Simulation summary

We ran HSE06 on zinc-blende GaN in F-43m (+0.8% uniaxial strain along [110]) and found that its calculated band gap is 3.00 eV. In the lab, unstrained GaN (zincblende, F-43m) shows a band gap of 3.3 eV (0 K, direct). When Al4AsSb3 in Cm (on the lattice of Al4PSb3) is calculated with HSE06, the calculated band gap is 1.15 eV. We ran PBEsol+DMFT on orthorhombic MnFe3PtNi in Pmm2 (at 2.5 GPa) and found that its calculated band gap is 0.00 eV. We ran vdW-DF-cx on In2SnF6 in Fm-3m and found that its calculated band gap is 3.27 eV. When monoclinic Sc2CoSnGe in C2/m is calculated with HSE06, the calculated band gap is 0.00 eV. We ran HSE06+D3 on monoclinic CI3F3Si in C2/m (at 4.5 GPa) and found that its calculated band gap is 3.51 eV. We ran HSEsol on tetragonal K2CuCl3 (potassium trichlorocuprate(I)) in I4/mmm and found that its calculated band gap is 3.04 eV. When β-TaNO in P21/c (at 10 GPa) is calculated with HSE06, the calculated band gap is 3.14 eV. As measured, TaNO (P21/c) at ambient pressure has a band gap of 2.5 eV. When Na2TaBiS6 in R-3 is calculated with LDA, the calculated band gap is 0.00 eV. When monoclinic Zn2Cd2S2SeTe in C2 is calculated with HSE06, the calculated band gap is 2.00 eV. When monoclinic Ti4PbSiN2 in P2/m is calculated with PBEsol+DMFT, the calculated band gap is 0.00 eV. We ran HISS on monoclinic Cr3W6Re2 in C2/m and found that its calculated band gap is 0.00 eV. We ran SCAN on monoclinic Ti2TaMoGeSi in Pm and found that its calculated band gap is 0.00 eV. When Ta2TiNb12 in I4/m (-2.25% uniaxial strain along [001]) is calculated with r²SCAN+D3(BJ), the calculated band gap is 0.00 eV. We ran HSE06 on monoclinic BaSrO4 in C2/m (at 12 GPa) and found that its calculated band gap is 4.13 eV. We ran mTASK on tetragonal Sn2ZrPbO6 in P4mm and found that its calculated band gap is 2.99 eV. We ran HSE06 on trigonal Ni3CuAl2 in P3m1 (+1.2% (11-20) biaxial strain) and found that its calculated band gap is 0.00 eV. When tetragonal MnH2 (manganese(II) hydride) in I4/mmm (at 15 GPa) is calculated with MS-B86bl (remark: not the ground state), the calculated band gap is 0.00 eV. We ran HSE06 on trigonal Nb3Al2Mo4 in P-3m1 (uniaxial [1-100] strain of -3%) and found that its calculated band gap is 0.00 eV. When tetragonal CsNa2TaSe4 in I-42m (at the lattice parameters of CsNa2VSe4) is calculated with HSE06, the calculated band gap is 2.94 eV. When cubic CaZn in Pm-3m is calculated with LDA, the calculated band gap is 0.00 eV. We ran rVV10 on C3H9ClGe in P21/m and found that its calculated band gap is 5.09 eV. When Rb3NbO4 in I-42m (+1.5% biaxial strain in the (100) plane) is calculated with HSE06, the calculated band gap is 4.65 eV. When C54 titanium disilicide in Fddd is calculated with HSE12s, the calculated band gap is 0.00 eV. As measured, it has a band gap of 0 eV (a metal, no gap).